## Ti$_2$Ni$_3$Zn (P-3m1, no. 164)
DFT-r2SCAN results
shear modulus G: 56 GPa
E: 152 GPa

## Bi$_2$TiO$_5$ (Cmc2$_1$, no. 36)
DFT-r2SCAN results
mean atomic volume: 15.5 A^3/atom

## YAlSi (Cmcm, no. 63)
DFT-r2SCAN results
computed band-gap energy: 0.00 eV

## C$_4$H$_2$O$_2$SCl$_2$ (C2/c, no. 15)
r2SCAN+rVV10 results
ΔH$_f$: -0.20 eV atom⁻¹

## PbGaO(BO$_3$) (Pnma, no. 62)
r2SCANh results
net magnetic moment μ: 0.00 Bohr magnetons per atom

## BaCaMgAs$_2$(130) surface (Cmc2$_1$, no. 36)
r2SCAN+rVV10 results
valence band maximum below the vacuum level: 3.13 eV

## YNi4P2 (P42/mnm)
DFT-r2SCAN results
bulk modulus: 182 GPa

## Sm$_3$IrGe$_2$ (Pnma, no. 62)
DFT-HSE06 results
remark: 4f levels left out
computed band-gap energy: 0.00 eV

## FeCo5Ga2 (P4/mmm)
DFT-r2SCAN results
ΔH$_f$: -0.18 eV atom⁻¹

## CaLa$_2$SnN(101) surface (P4/mmm, no. 123)
DFT-r2SCAN results
WF: 2.38 eV

## KUO$_3$(100) surface (Pm-3m, no. 221)
DFT-r2SCAN results
valence band maximum below the vacuum level: 2.63 eV

## HgCdSeS (R3m, no. 160)
DFT-HSE06 results
computed smallest direct gap: 0.66 eV
computed fundamental gap including spin–orbit effects: 0.54 eV

## RbNa$_2$FeO$_3$ (Pnma, no. 62)
r2SCAN+U results
bulk modulus: 59 GPa

## WRu5Si4 (P4/mmm), (111) surface
DFT-r2SCAN results
specific surface energy: 2.32 J/m^2

## trirutile Ta$_2$VO$_6$
r2SCAN+rVV10 results
largest atom-resolved magnetic moment: 2.04 Bohr magnetons
saturation magnetisation μ_0M_s: 0.00 T
energy by which FM order is favored over the best competing order: -17 meV per magnetic atom

## Fe$_4$Ni$_3$ (P-1, no. 2)
r2SCAN+DMFT at 600 K with a fixed double counting results
magnetic-ion PDOS normalized to the total DOS at the poorer DMFT gap edge (0 when the gap is absent or determined by a wide band): 0.00 %
site-averaged persistent magnetic moment μ_Fe in DMFT: 1.82 Bohr magnetons

## KLiSe (P4/nmm, no. 129)
r2SCAN+rVV10 results
bulk modulus: 28 GPa

## Cs$_2$As$_3$ (Fmmm, no. 69)
DFT-HSE06 results
computed band-gap energy: 0.95 eV

## NaCuS$_2$ (Pnnm, no. 58)
DFT-HSE06 results
computed band-gap energy: 1.40 eV

## ScBO$_3$ (Cmcm, no. 63)
DFT-r2SCAN results
shear modulus G: 111 GPa
E: 279 GPa

## CuNi$_3$O$_4$ (Cmmm, no. 65)
r2SCAN+U results
mean atomic volume: 9.3 A^3/atom

## SrTe$_3$O$_8$ (P4$_2$/m, no. 84)
DFT-HSE06 results
computed band-gap energy: 3.72 eV

## ScTi$_2$N$_2$ (Immm, no. 71)
DFT-r2SCAN results
shear modulus G: 133 GPa
E: 321 GPa

## Mg$_3$GaN (Pm-3m, no. 221)
DFT-r2SCAN results
ρ$_{calc}$: 3.37 g/cm³
formation energy with respect to competing phases: 91 meV per atom
crystal binding energy relative to isolated atoms: 3.00 eV atom⁻¹
D(E$_F$): 0.27 per eV per atom

## Cd2Ge2Sb3P (C2), (100) surface
r2SCAN+rVV10 results
specific surface energy: 0.64 J/m^2

## Rb$_2$Na$_4$Ni$_2$O$_5$ (Pnnm, no. 58)
r2SCAN+rVV10 results
largest atom-resolved magnetic moment: 1.32 Bohr magnetons
saturation magnetisation μ_0M_s: 0.00 T
energy by which FM order is favored over the best competing order: -220 meV per magnetic atom

## HgAl$_2$O(BO$_3$)$_2$ (R32, no. 155)
DFT-HSE06 results
computed smallest direct gap: 4.16 eV

## C40 TaSi2 (P6422)
DFT-r2SCAN results
bulk modulus: 196 GPa
experimental value: bulk modulus = 192.5 GPa (295 K, resonant ultrasound spectroscopy)

## Ca$_2$Pt$_6$Si$_3$ (P-62m, no. 189)
DFT-r2SCAN results
shear modulus G: 47.2 GPa
E: 128 GPa

## Ba$_5$Y$_8$Mn$_4$O$_{21}$(211) surface (I4/m, no. 87)
DFT-r2SCAN results
specific surface energy: 1.16 J/m^2

## BaMg$_2$O$_3$(001) surface (C2/m, no. 12)
DFT-r2SCAN results
valence band maximum below the vacuum level: 3.12 eV

## Fe$_7$Ni$_5$ (P4/mmm, no. 123)
DFT-r2SCAN results
ΔH$_f$: -0.08 eV atom⁻¹